Calculated properties

We ran OFR2 on MgYNO (space group Pca2₁, orthorhombic) and found that its electron effective mass is 0.27 m0.
When the potassium mercury fluoride KHg₂F₅ (space group Immm, orthorhombic) is calculated with hybrid DFT (HSE06), the calculated Eg is 3.17 eV.
When ErOs₂ intermetallic (space group Fd3̄m, cubic) is calculated with DFT (r2SCAN), the calculated Eg is 0.00 eV.
When W₄ReMo₃Sn₄ intermetallic (space group Amm2, orthorhombic) (+1.5% biaxial strain in the (100) plane) is calculated with DFT (r2SCAN), the first-shell Re bond distance (max.) is 3.191 Å and the lattice strain Δd/d0 of the (100) planes is -0.947 %.
When V₂FeCo₃ intermetallic (space group C2, monoclinic) is calculated with SOGGA11, the D(E) averaged from about 0.2 eV below to about 0.2 eV above EF is 1.401 states/eV per atom, the spin polarization near EF is -29.21 % and the highest spin magnetic moment among all atomic sites is 1.924 μB.
We ran hybrid DFT (HSE06) on ordered Cd₀.₇₅Hg₀.₂₅S (space group Amm2, orthorhombic) and found that its V/N is 25.7 Å3/atom.
When LiYNiSn intermetallic (space group F4̄3m, cubic) is calculated with DFT-PBEsol, the electron effective mass is 0.81 m0.
When ScZrNO₂ (space group Imma, orthorhombic) is calculated with DFT (LDA), the calculated minimum vertical band gap is 0.293 eV.
Experimentally, C2H12B2N2 (P21/c) has a volume of 7.55 Å³/atom (100 K, diffraction). When C2H12B2N2 (space group P21/c) is calculated with r²SCAN+D4+SOC, the V/N is 7.2 Å3/atom.
When CrFeIr₂ intermetallic (space group Pmmm, orthorhombic) (+1% biaxial strain in the (001) plane) is calculated with PBEsol+DMFT, the maximum dynamically screened moment of a d shell in the paramagnetic state is 1.469 μB, the largest instantaneous d-electron local moment is 2.252 μB and the mass enhancement factor is 2.283.
We ran PBEsol+DMFT on HfTaMn₂ intermetallic (space group I4₁/amd, tetragonal) and found that its calculated Eg is 0.00 eV.
We ran HSE06+D3 on the tin fluoride SnF₄ (space group C2/c, monoclinic) and found that its calculated minimum vertical band gap is 4.854 eV.